Benchmark for NaC3H10P2O7N·H2O (P-1)

Volume: calculated: r²SCAN+rVV10 8.77 Å³/atom | expt.: 8.98 Å³/atom (120 K, diffraction)